DFT results

| crystal | space group | system | experiment | functional | remark | highest-frequency Γ mode without LO–TO splitting [cm⁻¹] |
|---|---|---|---|---|---|---|
| O2Ru | P42/mnm | - | highest zone-centre phonon = 716 cm⁻¹ (rutile, single crystal, B2g, highest of Raman-active modes only, Raman scattering) | r²SCAN | without LO-TO splitting | 711 |
| MgSe2Te3Zn4 | R3m | uniaxial strain ε = +2% along [1-100] | - | SevenNet-l3i5 (machine-learned potential) | without LO-TO splitting | 261 |
| MnIr | Cmmm | - | - | PBEsol | not the ground state; without LO-TO splitting | 339 |
| Ir7Os | Fm-3m | - | - | HSE06 | without LO-TO splitting | 200 |
| LiNbO3-type MgO3Ti | R3c | uniaxial strain ε = -0.5% along [0001] | unstrained MgO3Ti (R-3): highest zone-centre phonon = 714 cm⁻¹ (powder, 293 K, Raman spectroscopy) | PBEsol | without LO-TO splitting | 782 |
| Cs2I6LiY | Fm-3m | - | - | N12 | without LO-TO splitting | 173 |
| AsO4Sb | I41/a | - | - | PBEsol | without LO-TO splitting | 756 |
| GeN | Pnnm | - | - | PBEsol | without LO-TO splitting | 841 |
| Ta3Ti2 | R-3m | - | - | SevenNet-0 (machine-learned potential) | without LO-TO splitting | 158 |
| NbOFBr2 | C2 | - | - | r²SCAN+D3(BJ) | without LO-TO splitting | 676 |
| Ga3InSTe3 | P3m1 | at 1 GPa | - | MACE-MPA-0+D3(BJ) (machine-learned potential) | without LO-TO splitting | 266 |
| WMo2Ta | P4/mmm | - | - | LDA | without LO-TO splitting | 266 |